Calculated properties

DFT (PBE) gives monoclinic Si2As4O9F2 in C2 an average volume per atom of 18.4 Å^3/atom.
r2SCAN+U gives triclinic Bi2MnFeO6 in P1 an average volume per atom of 12.6 Å^3/atom.
DFT (r2SCAN) gives tetragonal Zr4FeNi in I422 an average volume per atom of 18.7 Å^3/atom.
DFT (r2SCAN) gives monoclinic KCuAsO4 in Cc an average volume per atom of 14.6 Å^3/atom.
DFT (r2SCAN) predicts that trigonal Li4Ni2GaGe2 in P3m1 has an average volume per atom of 12.7 Å^3/atom.
DFT (r2SCAN) gives trigonal K3NdIr2O9 in P-3m1 an average volume per atom of 13.8 Å^3/atom.
r2SCAN+rVV10 gives monoclinic Mn(NH3)Te in P2_1/m an average volume per atom of 17.5 Å^3/atom.
DFT (r2SCAN) gives Au2SnBi in P-6m2 an average volume per atom of 24.5 Å^3/atom.
DFT (PBE) gives tetragonal Ag2HgI4 an average volume per atom of 40.0 Å^3/atom. When it is measured, the volume is 36.01 Å³/atom (diffraction).
DFT (r2SCAN) predicts that tetragonal Na2Hf2Bi2O in I4/mmm has an average volume per atom of 23.4 Å^3/atom.
DFT (r2SCAN) predicts that orthorhombic Ni2Si has an average volume per atom of 10.7 Å^3/atom. In experiments on it, the volume is 10.92 Å³/atom (diffraction).
DFT (r2SCAN) predicts that Hf3Os2RhP3 in Amm2 has an average volume per atom of 15.0 Å^3/atom.
DFT (r2SCAN) gives CuPt11O16 in I-42m an average volume per atom of 12.4 Å^3/atom.
DFT (r2SCAN) predicts that TbMn6GaGe5 in P-6m2 has an average volume per atom of 15.4 Å^3/atom.
DFT (PBE) predicts that rhombohedral LiSbF6 in R-3 has an average volume per atom of 14.7 Å^3/atom.
DFT (PBE) predicts that tetragonal Ti3W5Cu6 in P4/mmm has an average volume per atom of 14.6 Å^3/atom.
DFT (PBEsol) gives orthorhombic Np2Pt3Si4 in Cmcm an average volume per atom of 17.2 Å^3/atom.
DFT (r2SCAN) predicts that tetragonal Be2H2O in I-4m2 has an average volume per atom of 8.0 Å^3/atom.
DFT (r2SCAN) gives Ba3Rh(CN)3 in P63/m an average volume per atom of 21.6 Å^3/atom.
DFT (PBE) gives hexagonal K2TlBi in P6_3mc an average volume per atom of 41.6 Å^3/atom.
DFT (r2SCAN) predicts that monoclinic Cs2Na(BF4)F2 in Pc has an average volume per atom of 17.3 Å^3/atom.
DFT (r2SCAN) predicts that orthorhombic KGd2Cl4F3 in Cmmm has an average volume per atom of 24.1 Å^3/atom.
r2SCAN+rVV10 predicts that Al(SeO3)Br·6H2O in R3 has an average volume per atom of 9.3 Å^3/atom.
r2SCAN+U predicts that orthorhombic Sr2FeInO5 in Ima2 has an average volume per atom of 14.2 Å^3/atom.